When BaSrNi2Zn2Ge4 (C222) (at 12 GPa) is calculated with r²SCAN, the calculated band gap Eg is 0.0 eV.
We ran DD-r2SCANH on In2BeSiN4 (I-42m) and found that its calculated band gap Eg is 2.8 eV.
We ran MS-PBEl on h-W2N3 (uniaxial [0001] strain of +2.4%) and found that its calculated band gap Eg is 0.0 eV.
When Al4In2AsPSb4 (Cm) (shear strain of +1.12% between the [001] and [010] directions) is calculated with PBEsol, the calculated band gap Eg is 0.0 eV.
When PdCo3Mn4 (P4/mmm) is calculated with PBEsol, the calculated band gap Eg is 0.0 eV.
When NbZrHf2S8 (P3m1) (uniaxial [1-100] strain of +0.8%) is calculated with HSE06+D3(BJ), the calculated band gap Eg is 0.0 eV.
We ran HSE06 on Al5CuAgRh (P3m1) and found that its calculated band gap Eg is 0.0 eV.
When HgCoC4N4Se4 (I-4) is calculated with evGW@r2SCAN, the calculated band gap Eg is 3.9 eV.
We ran HSE06 on Ni3Fe4Mn (C2) and found that its calculated band gap Eg is 0.0 eV.
We ran r²SCAN on Ti3La4O12 (R-3) and found that its calculated band gap Eg is 3.4 eV. As measured, Ti3La4O12 (R-3) has a band gap of 3.95 eV (powder, diffuse reflectance onset).
We ran MS2 on Ti2VSSe5 (P3m1) and found that its calculated band gap Eg is 0.0 eV.
We ran r2SCAN+D3(BJ) on Cu2SiS2Te (Imm2) (on the lattice of Cu2GeS2Te) and found that its calculated band gap Eg is 0.8 eV.
We ran HSE06+D3(BJ) on NSe2 (Im-3) and found that its calculated band gap Eg is 0.6 eV.
We ran PBEsol on Hg4ZnMgS6 (Cm) (at the lattice parameters of MgZnHg4Se6) (remark: doubtful: the gap is so narrow that the bands may be crossed or inverted) and found that its calculated band gap Eg is 0.1 eV.
When TaS2 (R-3m) (6 GPa) is calculated with M06-SX, the calculated band gap Eg is 0.0 eV.
We ran HSE06 on Ag3PS4 (I-42m) (-3% equibiaxial strain in (001), other strain components zero) and found that its calculated band gap Eg is 2.4 eV. Measurements on unstrained Ag3PS4 (Pmn21) find a band gap of 2.43 eV (powder, diffuse reflectance).
We ran SG4 on WInN3 (Pmc21) and found that its calculated band gap Eg is 0.9 eV.
We ran HSE06 on Fe3Se4 (P63/m) and found that its calculated band gap Eg is 0.0 eV. When Fe3Se4 (C2/m) is measured, the band gap is 0 eV (metallic, no gap).
We ran PBEsol+DMFT on Al2RhNi (Imm2) and found that its calculated band gap Eg is 0.0 eV.
When Hf2TeOH2Br2 (Pm) is calculated with GW (G0W0 from r2SCAN), the calculated band gap Eg is 2.4 eV.
When SrB2O4 (Cccm) is calculated with HSE06, the calculated band gap Eg is 6.9 eV.
When AlRuCo (P3m1) is calculated with PBEsol+SOC, the calculated band gap Eg is 0.0 eV.
When GaBAs2 (P-4m2) is calculated with GW (G0W0 from HSE06), the calculated band gap Eg is 1.4 eV.
We ran LDA on LuAgSi (P-62m) and found that its calculated band gap Eg is 0.0 eV.